{"formula": "Cu2ZnSiS4", "sg": "Pmn21", "xc": "HSE06+D3", "calculated smallest direct band-gap energy Eg,dir [eV]": 2.82, "measured": "smallest direct gap 3.39 eV (wurtz-stannite, single crystal, E perpendicular to c, extrapolated to 0 K, piezoreflectance)"}
{"formula": "trigonal Br₉Rb₃Sb₂", "sg": "#164", "case": "based on the r²SCAN-rVV10 crystal structure", "xc": "G0W0@r2SCAN", "calculated smallest direct band-gap energy Eg,dir [eV]": 3.13, "measured": "optical gap 2.48 eV (at an unstated temperature)"}
{"formula": "Ni3(BO3)2", "sg": "Pnnm", "xc": "r2SCAN+D4", "calculated smallest direct band-gap energy Eg,dir [eV]": 2.62}
{"formula": "caesium silver antimony chloride double perovskite", "sg": "#225", "xc": "HSE06, corrected for spin-orbit coupling", "calculated smallest direct band-gap energy Eg,dir [eV]": 3.23}
{"formula": "colquiriite-type lithium strontium hexafluoroaluminate", "xc": "r2SCAN0", "calculated smallest direct band-gap energy Eg,dir [eV]": 11.12, "measured": "optical gap 10.4 eV (optical absorption edge)"}
{"formula": "CsCeCdSe3", "sg": "Cmcm", "xc": "rVV10", "calculated smallest direct band-gap energy Eg,dir [eV]": 0.34, "measured": "band gap 2.4 eV (orthorhombic)"}
{"formula": "orthorhombic Ba2SiO4", "sg": "Pnma", "case": "on the r2SCAN structure", "xc": "G0W0@PBE", "calculated smallest direct band-gap energy Eg,dir [eV]": 7.19}
{"formula": "orthorhombic BaBr2", "sg": "Pnma", "xc": "r2SCANh", "calculated smallest direct band-gap energy Eg,dir [eV]": 5.46}